- YZr2Bi intermetallic (Cmcm): r2SCAN (remark: the magnetic order is undecided) largest atom-resolved magnetic moment 0.09 μ_B, saturation magnetisation μ_0M_s 0.03 T, magnitude of the spin polarization at the Fermi level 26 %, ferromagnetic stabilization energy relative to the lowest competing magnetic order 1 meV per magnetic atom
- TlIn2GaTe4 (thallium indium gallium telluride) (I222): HSE06 with spin-orbit coupling where it matters, over all directions CBM effective mass 0.56 mₑ
- behierite (TaBO4): derived from AMSET without the carriers' screening of phonons (r2SCAN's bands fitted to HSE06's, with spin-orbit coupling), and from the phonons' Boltzmann equation (r2SCAN) figure of merit zT at 600 K and optimal hole doping, with κl scaled from its 300 K value 0.0097
- Tc5Si (technetium silicide) (C2/m), (2 0 1) facet: r2SCAN E_surf 2.6 J/m^2
- Nd2CdO2Se2 (P42/nmc): r2SCAN+rVV10 volume per atom 21 Å³/atom
- spinel ZnAl2S4: r2SCAN κL along the highest-κ direction at room temperature (r2SCAN, BTE) 11.79 W/m·K
- CdSn2As2 (cadmium tin arsenide) (R-3m): the bands' velocities (r2SCAN, with PBEsol's spin-orbit correction) ħω_p (r2SCAN, incl. any SOC correction) 4.93 eV
- Sr3CaSi8 (strontium calcium silicide) (R32), (10-11) facet: r2SCAN E_surf 0.9 J/m^2
- Hf2ZnN (hafnium zinc nitride) (Cmcm), (1 3 0) facet: r2SCAN+rVV10 E_surf 2.2 J/m^2
- Na5Zr2F13 (sodium zirconium fluoride) (C2/m): r2SCAN G 24 GPa, Young modulus 61 GPa
- CdZn3S4 (cadmium zinc sulfide) (P3m1): HSE06 computed band gap 2.7 eV; vs experiment: Cd0.25Zn0.75S (alloy, P63mc): band gap 3.2 eV (film, optical absorption)
- MoRhSi (Pnma): r2SCAN G 117 GPa, Young modulus 305 GPa